DFT results

We ran LDA on vanadium tin sulfide (VSnS4) (P2/m) and found that its density of states within about 0.4 eV of the Fermi energy is 0.553 states/eV per atom, its degree of spin polarisation around E_F is 26.13 % and its largest on-site spin moment is 0.488 μ_B.

When manganese phosphide (MnP) (Pnma) is calculated with LDA, the density of states within about 0.4 eV of the Fermi energy is 0.796 states/eV per atom, the degree of spin polarisation around E_F is -10.06 % and the largest on-site spin moment is 1.175 μ_B. Measurements on it find an ordered moment of 1.29 μB (for Mn).

We ran PBE on a 2D sheet of molybdenum telluride (MoTe2) (2L, θ = 180°, Te atop Te) and found that its theoretical direct band gap is 1.109 eV.

We ran LAK on MgCu2-type SrPt2 (remark: doubtful: it includes the strain energy of another functional's geometry) and found that its ΔE_f is -0.95 eV atom⁻¹.

We ran BLYP on FeCoPtNi (Pmmm) and found that its density of states within about 0.4 eV of the Fermi energy is 0.847 states/eV per atom, its degree of spin polarisation around E_F is -54.94 % and its largest on-site spin moment is 2.929 μ_B.

We ran PET-OMat-S (machine-learned potential) on ZrSnSe4 (Cmmm) and found that its frequency of the highest optical mode at Γ in the computed cell is 221.4 cm⁻¹.

When HfZrV2Si2Ge2 (Pmm2) (SL with (m, n) = (2, 2)) is calculated with LDA, the density of states within about 0.4 eV of the Fermi energy is 0.776 states/eV per atom.

We ran PBEsol on Pd2SnPtTe4 (Pm) (1 + 1 superlattice) and found that its density of states within about 0.4 eV of the Fermi energy is 0.514 states/eV per atom.

We ran PET-OMat-S+D3(BJ) (machine-learned potential) on CdMgZn2Se2S2 (P3m1) (SL with (m, n) = (2, 2)) and found that its elastic constant C44 is 17.81 GPa and its frequency of the highest optical mode at Γ in the computed cell is 379.4 cm⁻¹.

We ran MACE-MPA-0 (machine-learned potential) on SrBaHfZrO6 (P4/mmm) (SL with (m, n) = (2, 2)) and found that its volume per atom is 14.8 A^3/atom.

When manganese cobalt nickel silicide (Mn2CoNiSi2) (P-3m1) (SL with (m, n) = (2, 2)) is calculated with RPBE (remark: doubtful: it includes the strain energy of another functional's geometry), the ΔE_f is -0.36 eV atom⁻¹.

When titanium chromium nitride (TiCrN2) (P4/mmm) is calculated with PBE, the ΔE_f is -1.09 eV atom⁻¹.

When RhSi (Pnma) is calculated with SevenNet-0 (machine-learned potential), the volume per atom is 14.0 A^3/atom. When RhSi (P21/c) is measured, the volume is 13.04 Å³/atom (diffraction).

When lanthanum cobalt nickel germanide (LaCoNiGe2) (P4/mmm) (SL with (m, n) = (2, 2)) is calculated with PBE, the calculated density is 7.615 g/cm³, the average distance from each atom to its closest neighbor is 2.553 Å, the average distance from Ni to its 4 nearest neighbors is 2.386 Å and the average distance from Co to its 4 nearest neighbors is 2.370 Å.

When Mg2ZnCdHg2Te6 (Pmm2) (SL with (m, n) = (1, 1)) is calculated with PBEsol, the ΔE_f is -0.43 eV atom⁻¹.

When MnCdAsI (P3m1) is calculated with PBE, the density of states within about 0.4 eV of the Fermi energy is 0.455 states/eV per atom, the degree of spin polarisation around E_F is -18.54 % and the largest on-site spin moment is 3.921 μ_B.